Calculated properties

Mg3Hg2Se5 (space group I-4m2); G0W0 from r2SCAN; calculated G0W0 band gap: 1.72 eV
RbTaNb2O8 (space group Cmcm); G0W0 from r2SCAN; calculated G0W0 band gap: 4.70 eV
ε-indium(II) selenide; G0W0 from r2SCAN; calculated G0W0 band gap: 1.20 eV; vs expt.: band gap = 1.31 eV (4 K, near-band-edge photoluminescence peak)
K$_{2}$Mg$_{5}$SnO$_{8}$ (space group R$\bar{3}$m); G0W0 from r2SCAN; calculated G0W0 band gap: 5.42 eV
GaAsO$_{4}$ (gallium(III) arsenate) (space group P2$_{1}$/c); G0W0 from r2SCAN; calculated G0W0 band gap: 5.64 eV
Y$_{3}$AlO$_{6}$ (space group P2$_{1}$/c); G0W0 from r2SCAN; calculated G0W0 band gap: 7.32 eV
Sn2Se3S (space group Pmmn); G0W0 from r2SCAN; calculated G0W0 band gap: 1.42 eV
Cs$_{2}$Ge$_{2}$SiO$_{7}$ (space group Cc); G0W0 from r2SCAN; calculated G0W0 band gap: 6.15 eV